First-principles data

According to vdW-DF-cx, an Au2Ag3(001) slab in C2/m (13.6 Å thick layer) has an E_vac − E_F of 4.26 eV. At the r2SCAN meta-GGA level, VMo2B2 in P4/mbm shows an a of 5.878 angstrom, a c lattice constant of 3.122 angstrom, a theoretical density of 8.144 g/cc, a mean nearest-neighbour (NN) spacing of 2.159 angstrom and a shortest interatomic distance of 1.877 angstrom. According to GGA-PBEsol, NiWO4 in P2/c (remark: not the ground state) has an a of 4.530 angstrom, a unit-cell parameter b of 5.624 angstrom and a c lattice constant of 4.893 angstrom. In the lab, NiWO4 (P2/c) shows a = 4.599, c = 4.907 Å (monoclinic wolframite, diffraction, on the paper's own axes). At the r2SCAN meta-GGA level, a Nb8Mn(100) slab in I4/mmm (9.7 Å thick layer) shows a mean nearest-neighbour (NN) spacing of 2.682 angstrom, a z_max − z_min of the slab's atomic positions of 7.832 angstrom and a shortest interatomic distance of 2.556 angstrom. According to HSE06 hybrid DFT, LaScCo2GeSi in Imm2 has a volume per atom of 18.3 Å³/atom. At the TM level, the (010) surface of Co4Ni in Immm (3.5 Å film) shows an E_vac − E_F of 4.74 eV. According to DFT-LDA, a sheet of Mg2Al2S2Se3 in P-3m1 (1 layer) has a cleavage energy E_cl of 0.14 J m⁻². At the HSE12s level, PuCl3 in P6_3/m shows a maximum atom-resolved spin moment of 4.975 Bohr magnetons. According to GGA-PBEsol, a RbSnCl2I(110) slab in P-1 (4.6 Å thick layer) has an IP of 6.09 eV. At the HSE06 hybrid DFT level, a neutral Ga vacancy (site 2 of 4) in InGa4BP6 in P1 (24-atom cell) shows a calculated largest spacing between adjacent energy levels near the Fermi level of 0.993 eV and a calculated energy gap between occupied and unoccupied states of 0.000 eV. At the GGA-PBEsol level, Sc2CoGa in Fm-3m (remark: not the ground state; without LO-TO splitting) shows a highest phonon wavenumber at q = 0 (without LO–TO splitting) of 254 cm^-1. At the HSE06 hybrid DFT level, a neutral As vacancy in CaCuAs in P-6m2 (24-atom cell, from the pure elements) (remark: doubtful: it includes the strain energy of another functional's geometry) shows a defect formation energy of 3.55 eV. According to r²SCAN+rVV10, the (110) surface of TiRuRhAl in F-43m (4.3 Å film) (remark: doubtful: it includes the strain energy of another functional's geometry) has a specific surface energy of 2.75 J m⁻². According to r2SCAN meta-GGA, a neutral tellurium vacancy in vacancy-ordered double perovskite Cs2TeBr6 (36-atom host supercell, chemical potentials taken from the elemental phases) has a defect formation energy of 4.03 eV. According to HSE06 hybrid DFT, a neutral native tantalum interstitial in Ti3Ta4NbC4 in P3m1 (48-atom simulation cell) has a mean density of states in a window of roughly ±0.4 eV centred on E_F of 0.377 states/eV per atom. According to r2SCAN meta-GGA, the (010) surface of Cs2PbSn2Te4 in C2/m (8.8 Å film) has a specific surface energy of 0.24 J m⁻².